Mo3N6V2Zr in P3m1 by PET-OMat-S (machine-learned potential) → lowest optical phonon at the zone centre (negative if imaginary) 93.68 cm⁻¹
FeCo9Zn2 in P4/mmm by PET-OMat-S (machine-learned potential) (remark: without LO-TO splitting) → top optical phonon 263 cm⁻¹
AsIn6P4Sb in P3m1 by GFN1-xTB (tight binding) (remark: without LO-TO splitting) → top optical phonon 351 cm⁻¹
Sr2CdO3 in I4/mmm by DFT (r2SCAN) → energy of formation -2.41 eV per atom
AuCaScSe3 in P2_1/m by PET-OMAD-S (machine-learned potential) → volume 21.8 Å³ per atom
CoGa4Mn3Y2 in P-4m2 by DFT-PBEsol (remark: not the ground state) → density of states within about 0.2 eV of the Fermi level 0.804 states/eV per atom, spin polarisation near the Fermi level -33.73 %, largest spin moment on one atom 2.711 μB
CoSbU in F-43m by DFT-PBEsol (remark: doubtful) → density 11.49 g/cm³
Br2CaO6 in C2/c by hybrid DFT (HSE06) → calculated smallest direct gap 5.616 eV
Al2CuYZn in I4mm by DFT (r2SCAN) → volume 17.6 Å³ per atom
GeSi5 in P-3m1, -1% uniaxial strain along [0001] by DFT-PBEsol → energy relative to the unstrained cell 1.113 meV/atom, uniaxial stress, positive in tension -1.727 GPa
tetrafluoromethane phase II, at 0.5 GPa by HSE06+D3 → longest distance from C to its first shell of neighbours 1.325 Å, change in volume -5.622 %
GaLa2O2 in I4/mmm by DFT (LDA) → volume 21.0 Å³ per atom
Mg2PbSeTe2 in P3m1 by DFT (LDA) → calculated band gap 1.19 eV
Al2STe2 in Imm2 by optB88-vdW → calculated smallest direct gap 2.353 eV
titanium in Im-3m by rev-vdW-DF2 → volume 16.8 Å³ per atom [measured: volume = 17.68 Å³/atom (298 K, diffraction)]
tin(IV) sulfide in Fd-3m, at 1 GPa by hybrid DFT (HSE06) → volume 23.0 Å³ per atom